DFT results

Task: estimate the GGA-PBEsol result for KSnAs in P3m1.
Answer: computed band gap 0.41 eV
Experiment gives KSnAs (P63mc) a band gap of 0.65 eV (powder, diffuse reflectance).

Task: estimate the HSE result for rock-salt SnTe (+3% uniaxial deformation along [110]).
Answer: computed band gap 0.00 eV
In experiments on unstrained SnTe (NaCl type, Fm-3m), the band gap is 0.18 eV (at L).

Task: estimate the HSE result for tetragonal BiTeO in I4/mmm (in the BiSeO lattice) (remark: doubtful).
Answer: computed band gap 0.22 eV

Task: estimate the HSE result for tetragonal AgAlTe2 in P-4m2.
Answer: computed band gap 1.45 eV
Experiment gives AgAlTe2 (I-42d) a band gap of 2.27 eV (300 K, room-temperature measurement quoted from Tell et al.).

Q: What does HSE03+SOC give for ZrTiZn2Cu2In2 in P-4m2?
A: The computed band gap is 0.00 eV.

Q: What does mBJ give for cubic LiLuNiSn in F-43m (ε_biax = +2% in the (001) plane, all other strains zero)?
A: The computed band gap is 0.27 eV.

Task: estimate the HSE result for ZnTe in Pmmn.
Answer: computed band gap 2.15 eV
As measured, ZnTe (F-43m) has a band gap of 2.26 eV (298 K).

Q: What does GGA-PBEsol give for tetragonal AlB2N3 in I-4m2 (under biaxial strain of -0.5% in the (001) plane)?
A: The computed band gap is 2.98 eV.

Q: What does GGA-PBEsol give for orthorhombic B3As2Sb in Imm2 (+3% [010] uniaxial strain, lateral dimensions fixed)?
A: The computed band gap is 0.53 eV.

Q: What does HISS give for tetragonal Pt3Ni2Au in P4/mmm (external pressure of 5 GPa)?
A: The computed band gap is 0.00 eV.

Task: estimate the HSE result for orthorhombic NbCu in Pmmn.
Answer: computed band gap 0.00 eV

Q: What does DFT-LDA give for cubic TiZrMoIr in F-43m?
A: The computed band gap is 0.00 eV.